At the r2SCAN+rVV10 level, Sn1 Sr1 Zn1 [P6₃/mmc] shows a mean atomic volume of 28 Å3/atom. At the r2SCAN level, nickel antimonate (NiSb₂O₆) [P4₂/mnm] shows a formation energy from the elements of -1.5 eV/atom. At the PBE level, Er2RhPt [P4/mmm] (remark: 4f levels left out) shows a calculated electronic band gap of 0.0 eV. At the HSEsol level, Al1 Cd1 Ge1 N3 [P2₁] shows a formation energy from the elements of -0.6 eV/atom. At the r2SCAN+rVV10 level, As3 K1 Zn4 [R3̄m] shows a formation energy from the elements of -0.4 eV/atom. At the r2SCAN level, LiAgO2 [C2/m] shows a mean atomic volume of 11 Å3/atom. At the r2SCAN level, Mn2 Pb1 Sb1 [P6̄m2] shows a formation energy from the elements of -0.1 eV/atom. According to r2SCAN+rVV10, F1 Ge1 N1 [Iba2] has a mean atomic volume of 13 Å3/atom. At the r2SCAN+rVV10 level, B4 Be24 C11 [Imm2] shows a formation energy from the elements of -0.2 eV/atom. At the r2SCAN+rVV10 level, Cd1 Cl1 Ir1 Te2 [Pca2₁] shows a mean atomic volume of 24 Å3/atom. According to r2SCAN+U+rVV10, Tl₂MnF₅·H₂O [Cmcm] has a formation energy from the elements of -2.1 eV/atom. At the r2SCAN+U level, manganese chromate (MnCrO₄) [P1] (remark: the magnetic order is undecided) shows a maximum magnetic moment on an individual atom of 2.77 μB, a volume magnetization μ0M of 1.01 T and a magnetic energy difference ΔE = E_other − EFM (lowest-energy other order) of 1 meV per magnetic atom. As measured, Mn0.5Cr0.5O2 (alloy, orthorhombically distorted rutile, CaCl2 type, Pnnm) has a saturation moment per atom of 0.107 μB. At the PBEsol level, Ta2VPt [Ama2] (remark: the magnetic order is undecided) shows a maximum magnetic moment on an individual atom of 0.21 μB, a volume magnetization μ0M of 0.05 T, a magnitude of the spin polarization at the Fermi level of 12 % and a magnetic energy difference ΔE = E_other − EFM (lowest-energy other order) of 1 meV per magnetic atom. At the r2SCAN level, Cd2 Na6 S5 [Imm2] shows a mean atomic volume of 25 Å3/atom. According to r2SCAN+rVV10, Fe2 O5 Sr2 [I4/mmm] has a mean atomic volume of 13 Å3/atom. As measured, Fe2 O5 Sr2 (Ima2) has a volume of 13.57 Å³/atom (diffraction). At the PBE level, YCo3Rh2 [P6/mmm] shows a magnetic moment per atom of 1.0 μB/atom. At the r2SCAN+rVV10 level, LiAlSiTe4 [I-4] shows a mass per unit volume of 4.45 g/cm3, an energy relative to competing phases of 12 meV/atom and a cohesive energy (E_coh) of 3.38 eV/atom. At the r2SCAN level, Lu4 Ni3 [I4̄3d] shows a mean atomic volume of 20 Å3/atom. At the r2SCANh level, Co1 Cs1 K1 O3 [P2₁/m] shows a formation energy from the elements of -1.5 eV/atom. According to r2SCAN, B4 Eu1 F2 O6 [P3̄] (remark: the magnetic order is undecided) has a maximum magnetic moment on an individual atom of 6.81 μB, a volume magnetization μ0M of 0.61 T and a magnetic energy difference ΔE = E_other − EFM (lowest-energy other order) of 0.0 meV per magnetic atom. According to r2SCAN, La1 Na3 O3 [Pm3̄m] has a mass per unit volume of 3.69 g/cm3, an energy relative to competing phases of 25 meV/atom and a cohesive energy (E_coh) of 4.45 eV/atom. At the PBEsol level, CaF2-type PtGa₂ shows a magnetic moment per atom of 0.0 μB/atom. At the RPBE against the same mixture level, SrBe2CrN4 [P31c] (compare: mixture) shows a RPBE formation energy with respect to the mixture of competing phases of 41 meV/atom. At the r2SCAN+rVV10 level, Ge1 Pt1 Te1 [P2₁/c] shows a magnetic moment per atom of 0.0 μB/atom. At the PBE level, TlTaCl6 [P-3m1] shows a mass per unit volume of 2.46 g/cm3, an energy relative to competing phases of 29 meV/atom and a cohesive energy (E_coh) of 3.67 eV/atom. According to PBE, hafnium(IV) nitride (Hf₃N₄) [P6₃/m] has a magnetic moment per atom of 0.0 μB/atom. According to r2SCAN, Ag2 Ba2 Ni3 Pd12 [R3̄m] (without spin polarization) has a formation energy from the elements of -0.2 eV/atom. According to r2SCAN, Ba1 Co1 H7 [Imm2] has a mean atomic volume of 11 Å3/atom. At the DD-r2SCANH with spin-orbit coupling level, Cu1 Sc1 Se3 Sr1 [Cmcm] shows a calculated electronic band gap of 1.7 eV. At the r2SCAN level, Li1 O5 Rb1 Si2 [P2₁2₁2] shows a mean atomic volume of 14 Å3/atom. According to PBE+U, chromium antimonate (CrSbO₄) [I4₁md] has a maximum magnetic moment on an individual atom of 2.43 μB, a volume magnetization μ0M of 0.00 T and a magnetic energy difference ΔE = E_other − EFM (lowest-energy other order) of -5 meV per magnetic atom. According to optB86b-vdW, Pt2 Te3 [Pmmn] has a magnetic moment per atom of 0.0 μB/atom.